According to r²SCAN, Chevrel-phase LaMo₆Se₈ (remark: the magnetic order is undecided) has a magnetic moment per atom of 0.05 Bohr magnetons per atom.
At the HSE06 level, La11ScIn20O48 (space group F222) shows a magnetic moment per atom of 0.00 Bohr magnetons per atom.
At the r²SCAN+rVV10 level, monoclinic niobium iridium tetratelluride (NbIrTe₄) (space group P2/m, monoclinic) shows a magnetic moment per atom of 0.00 Bohr magnetons per atom.
According to r²SCAN+rVV10, orthorhombic Cd1 Pt2 Sb1 (space group Pbcm, orthorhombic) has a magnetic moment per atom of 0.00 Bohr magnetons per atom.
According to HSE06+D3, CdGaPS (space group R3m) has a magnetic moment per atom of 0.00 Bohr magnetons per atom.
According to r²SCAN, BaSm5Al3Si9ON20 (space group P1) (remark: 4f moments left out) has a magnetic moment per atom of 0.00 Bohr magnetons per atom.
According to HSE06, monoclinic Ag1 Sb1 Te1 (space group C2/m, monoclinic) has a magnetic moment per atom of 0.00 Bohr magnetons per atom.
According to r²SCAN+rVV10, rhombohedral Ge2 Te3 (space group R-3, rhombohedral) has a magnetic moment per atom of 0.00 Bohr magnetons per atom.
According to r²SCAN+rVV10, tetragonal Fe4 Si7 Ta4 (space group I4/mmm, tetragonal) has a magnetic moment per atom of 0.00 Bohr magnetons per atom.
At the GGA-PBEsol level, tetragonal Sb2 Si1 Ti5 (space group I4/mcm, tetragonal) shows a magnetic moment per atom of 0.00 Bohr magnetons per atom.
According to r²SCAN, orthorhombic Mo3 Pd5 (space group Pmm2, orthorhombic) has a magnetic moment per atom of 0.00 Bohr magnetons per atom.
At the r²SCAN level, trigonal C3 Ti1 Zr2 (space group P-3m1, trigonal) shows a magnetic moment per atom of 0.00 Bohr magnetons per atom.
According to r²SCAN, orthorhombic Ca1 O7 Ti3 (space group Pnma, orthorhombic) has a magnetic moment per atom of 0.00 Bohr magnetons per atom.
According to r²SCAN+rVV10, tetragonal Cu1 Ge1 In1 Te4 (space group I-4, tetragonal) has a magnetic moment per atom of 0.00 Bohr magnetons per atom.
At the r²SCAN level, tetragonal Au4 Cr1 (space group I4/m, tetragonal) shows a magnetic moment per atom of 0.00 Bohr magnetons per atom.
At the r²SCAN level, tetragonal Ag3 Sn1 Te4 (space group I-42m, tetragonal) shows a magnetic moment per atom of 0.00 Bohr magnetons per atom.
According to HSE06, orthorhombic Ca1 O6 Sn1 Ti2 (space group Pmn2₁, orthorhombic) has a magnetic moment per atom of 0.00 Bohr magnetons per atom.
According to r²SCAN+U, Bi7Cu16CrO32 (space group C2) has a magnetic moment per atom of 0.00 Bohr magnetons per atom.
According to r²SCAN+rVV10, tetragonal Bi1 Ca1 Na1 (space group P4/nmm, tetragonal) has a magnetic moment per atom of 0.00 Bohr magnetons per atom.
At the GGA-PBEsol level, orthorhombic Ba1 La3 Te4 (space group Cmmm, orthorhombic) shows a magnetic moment per atom of 0.00 Bohr magnetons per atom.
According to r²SCAN, orthorhombic Pt1 Sr2 Zn3 (space group Fmmm, orthorhombic) has a magnetic moment per atom of 0.00 Bohr magnetons per atom.
According to r²SCAN+rVV10, triclinic Bi8 Br4 Mn1 S16 Sb3 (space group P-1, triclinic) (remark: the magnetic order is undecided) has a magnetic moment per atom of 0.13 Bohr magnetons per atom.
At the r²SCAN level, monoclinic Ce1 O24 Zr11 (space group Cm, monoclinic) shows a magnetic moment per atom of 0.00 Bohr magnetons per atom.
At the r²SCANh level, monoclinic Ca1 Te4 Tm2 (space group P2/m, monoclinic) (remark: 4f moments left out) shows a magnetic moment per atom of 0.00 Bohr magnetons per atom.
At the r²SCAN level, Tb2Sn2O7 (space group Fd-3m) (remark: 4f moments left out) shows a magnetic moment per atom of 0.00 Bohr magnetons per atom. In experiments on it, the net moment is 0.4 μB/atom (the net moment of a non-collinear order, at 0.1 K, by neutron diffraction, on a powder).
At the r²SCAN level, monoclinic Ag1 Ga3 Y3 (space group C2/m, monoclinic) (remark: the magnetic order is undecided) shows a magnetic moment per atom of 0.00 Bohr magnetons per atom.
At the r²SCAN+U level, Mn3Ga2Si3O12 (space group Ia-3d) (remark: the magnetic order is undecided) shows a magnetic moment per atom of 0.00 Bohr magnetons per atom.
According to r²SCANh, triclinic Ca1 Hg7 S16 Zn8 (space group P1, triclinic) has a magnetic moment per atom of 0.00 Bohr magnetons per atom.
At the r²SCAN level, tetragonal Pd2 Sr1 Y1 (space group P4/mmm, tetragonal) shows a magnetic moment per atom of 0.00 Bohr magnetons per atom.
At the LDA level, MnP-type IrSi (space group Pnma) shows a magnetic moment per atom of 0.00 Bohr magnetons per atom.
According to r²SCAN, orthorhombic Bi1 Ca2 O6 V1 (space group Cmc2₁, orthorhombic) has a magnetic moment per atom of 0.00 Bohr magnetons per atom.
At the B3LYP level, triclinic Ba8 Bi8 In8 O48 Pd1 Sr7 (space group P1, triclinic) shows a magnetic moment per atom of 0.00 Bohr magnetons per atom.